PBEsol gives PtCoCu2 (space group R3m) a density of 12.86 g/cm³, a mean distance to the nearest neighbour of 2.523 Å, a lattice constant a of 2.616 Å, a lattice constant c of 24.90 Å and a mean distance from the Co site to its 12 nearest neighbours of 2.583 Å.
PBE gives Cu3ZnSSe3 (space group No. 6) a density of 5.252 g/cm³, a mean distance to the nearest neighbour of 2.338 Å, a lattice constant a of 6.519 Å, a lattice constant b of 3.843 Å, a lattice constant c of 6.626 Å and a β of the conventional cell of 90.02 °.
PBEsol predicts that Cd2PbGeO6 (space group No. 146) has a density of 8.271 g/cm³, a mean distance to the nearest neighbour of 2.002 Å, a lattice constant a of 5.493 Å, a lattice constant c of 13.85 Å and a mean distance from the Pb site to its 6 nearest neighbours of 2.191 Å.
rVV10 predicts that TiCrS4 (space group No. 187) (remark: doubtful) has a density of 3.474 g/cm³, a mean distance to the nearest neighbour of 2.389 Å, a lattice constant a of 3.228 Å, a lattice constant c of 12.08 Å and a mean distance from the Ti site to its 6 nearest neighbours of 2.422 Å.
rev-vdW-DF2 gives VWSe2Te2 (space group No. 187) a density of 7.967 g/cm³, a mean distance to the nearest neighbour of 2.623 Å, a lattice constant a of 3.440 Å, a lattice constant c of 13.18 Å and a mean distance from the V site to its 6 nearest neighbours of 2.523 Å.
PBE predicts that face-centered cubic Pd has a density of 11.51 g/cm³, a mean distance to the nearest neighbour of 2.790 Å, a lattice constant a of 3.945 Å and a mean distance from the Pd site to its 12 nearest neighbours of 2.790 Å. When it is measured, the density is 12.03 g/cm³ (fcc, 298 K) and a = 3.891 Å.
PBE gives GaAlSb2 (space group No. 160) a density of 4.684 g/cm³, a mean distance to the nearest neighbour of 2.695 Å, a lattice constant a of 4.403 Å, a lattice constant c of 21.56 Å and a mean distance from the Sb site to its 4 nearest neighbours of 2.696 Å.
PBE predicts that RhCo (space group No. 166) has a density of 10.54 g/cm³, a mean distance to the nearest neighbour of 2.601 Å, a lattice constant a of 2.643 Å, a lattice constant c of 12.63 Å and a mean distance from the Rh site to its 12 nearest neighbours of 2.622 Å.
PBE gives wurtzite HgTe (space group P63mc) a density of 7.379 g/cm³, a mean distance to the nearest neighbour of 2.882 Å, a lattice constant a of 4.701 Å, a lattice constant c of 7.718 Å and a mean distance from the Hg site to its 4 nearest neighbours of 2.884 Å. As measured, HgTe (coloradoite, F-43m) has a density of 8.07 g/cm³ (natural mineral, specific gravity).
PBE gives InGaAlP3 (space group P3m1) (P3m1 order with 17% unlike pairs) a density of 3.722 g/cm³, a mean distance to the nearest neighbour of 2.414 Å, a lattice constant a of 3.997 Å and a lattice constant c of 39.28 Å.
PBEsol gives SnSi3 (space group No. 160) a density of 3.613 g/cm³, a mean distance to the nearest neighbour of 2.410 Å, a lattice constant a of 4.033 Å, a lattice constant c of 19.86 Å and a mean distance from the Sn site to its 4 nearest neighbours of 2.543 Å.
PBEsol predicts that TaNbS5 (space group No. 38) has a density of 4.323 g/cm³, a mean distance to the nearest neighbour of 2.371 Å, a lattice constant a of 4.725 Å, a lattice constant b of 4.857 Å, a lattice constant c of 14.53 Å and a mean distance from the S site to its first shell of neighbours of 2.395 Å.
PBEsol gives ErNi4Ag (space group No. 216) (-1% biaxial strain in the (001) plane) a density of 10.62 g/cm³, a mean distance to the nearest neighbour of 2.531 Å, a shortest distance from Ag to its first shell of neighbours of 2.816 Å, a longest distance from Ag to its first shell of neighbours of 2.959 Å and a strain normal to the (001) plane of 1.122 %.
PBE gives IrCoAgAl (space group F-43m) a density of 11.25 g/cm³, a mean distance to the nearest neighbour of 2.645 Å, a lattice constant a of 6.108 Å and a mean distance from the Ag site to its 8 nearest neighbours of 2.645 Å.
PBE predicts that Hf3ZrSe8 (space group No. 25) has a density of 7.261 g/cm³, a mean distance to the nearest neighbour of 2.674 Å, a lattice constant a of 4.628 Å, a lattice constant b of 9.218 Å, a lattice constant c of 6.746 Å and a mean distance from the Se site to its 2 nearest neighbours of 2.678 Å.
r2SCAN gives KLaTi2O6 (space group No. 25) a density of 5.140 g/cm³, a lattice constant a of 3.900 Å, a lattice constant b of 7.829 Å, a lattice constant c of 3.912 Å and a mean distance from the Ti site to its 6 nearest neighbours of 1.963 Å.